Q: What does r2SCAN+rVV10 give for CrTeO₆ (space group No. 127) (remark: doubtful: it includes the strain energy of another functional's geometry)?
A: The formation energy from the elements is -1.07 eV/atom.

Q: What does GGA-PBEsol give for ordered Hg₀.₅Cd₀.₅Se₀.₅Te₀.₅ (space group No. 160)?
A: The formation energy from the elements is -0.21 eV/atom.

Q: What does GGA-PBE give for SrB₆ (space group No. 221)?
A: The formation energy from the elements is -0.45 eV/atom.
Experimentally, it has a formation enthalpy of -50.4 kcal/mol (298 K).

Q: What does r2SCAN+rVV10 give for TaMoS3Te (space group P3m1)?
A: The formation energy from the elements is -0.85 eV/atom.

Task: estimate the GGA-PBE result for Li₃Br₂I (space group No. 139) (remark: doubtful: it includes the strain energy of another functional's geometry).
Answer: formation energy from the elements -1.50 eV/atom

Q: What does PBE+D3(BJ) give for alpha-quartz GeO₂ (space group No. 152) (remark: doubtful: it includes the strain energy of another functional's geometry)?
A: The formation energy from the elements is -1.63 eV/atom.
As measured, it has a formation enthalpy of -550 kJ/mol, or -1.9 eV/atom (298 K, thermochemical tables).

Q: What does rSCAN give for PbSiCSn (space group No. 156) (remark: doubtful: it includes the strain energy of another functional's geometry)?
A: The formation energy from the elements is 0.56 eV/atom.

Task: estimate the SevenNet-l3i5 (machine-learned potential) result for B2 RhAl (space group Pm-3m).
Answer: formation energy from the elements -1.11 eV/atom
In experiments on it, the formation enthalpy is -1.102 eV/atom (powder, direct synthesis calorimetry).

Q: What does GGA-PBE give for ZrNbCl6 (space group Fm-3m) (remark: doubtful: it includes the strain energy of another functional's geometry)?
A: The formation energy from the elements is -1.36 eV/atom.

Q: What does r²SCAN give for Nb₃S₄ (space group No. 176) (remark: doubtful: it includes the strain energy of another functional's geometry)?
A: The formation energy from the elements is -1.34 eV/atom.

Q: What does GGA-PBEsol give for AgThCuS₃ (space group No. 63)?
A: The formation energy from the elements is -1.01 eV/atom.

Task: estimate the GGA-PBE result for SnCoH₃ (space group No. 63).
Answer: formation energy from the elements 0.20 eV/atom

Q: What does DFT-LDA give for ordered Mg₀.₅Zn₀.₅O (space group No. 156) (P3m1 chemical order, 12% hetero-pairs)?
A: The formation energy from the elements is -2.18 eV/atom.

Q: What does DFT-LDA give for LiZnN (space group No. 215)?
A: The formation energy from the elements is -0.45 eV/atom.
Experimentally, LiZnN (F-43m) has a formation enthalpy of -137 kJ/mol (powder, high-temperature oxide melt drop solution calorimetry).

Task: estimate the PET-MAD-S 1.6 (machine-learned potential) result for PbZnSeTe (space group P3m1).
Answer: formation energy from the elements -0.51 eV/atom

Task: estimate the r2SCAN+rVV10 result for W3MoO8 (space group P-6m2).
Answer: formation energy from the elements -2.09 eV/atom

Q: What does rev-vdW-DF2 give for Hf₂ZrTi₃N₆ (space group No. 8)?
A: The formation energy from the elements is -1.99 eV/atom.

Task: estimate the PW91 result for CsAgCl₂ (space group No. 164).
Answer: formation energy from the elements -1.33 eV/atom

Q: What does SevenNet-0 (machine-learned potential) give for TiNbS3Se (space group P3m1) (remark: doubtful: it includes the strain energy of another functional's geometry)?
A: The formation energy from the elements is -1.06 eV/atom.

Q: What does MS2 give for NaCr₂O₄ (space group No. 74) (remark: not the ground state; doubtful: it includes the strain energy of another functional's geometry)?
A: The formation energy from the elements is -2.11 eV/atom.

Q: What does GGA-PBEsol give for ordered ZnTe₀.₂₅Se₀.₅S₀.₂₅ (space group No. 111)?
A: The formation energy from the elements is -0.60 eV/atom.

Q: What does PBE+rVV10L give for Sc4AlN5 (space group R-3m) (remark: doubtful: it includes the strain energy of another functional's geometry)?
A: The formation energy from the elements is -1.82 eV/atom.

Q: What does r2SCAN+D3(BJ) give for In₂GaAsSb₂ (space group No. 156)?
A: The formation energy from the elements is -0.25 eV/atom.

Task: estimate the GGA-PBE result for Ca₂Co₃Sb₄ (space group No. 139).
Answer: formation energy from the elements -0.36 eV/atom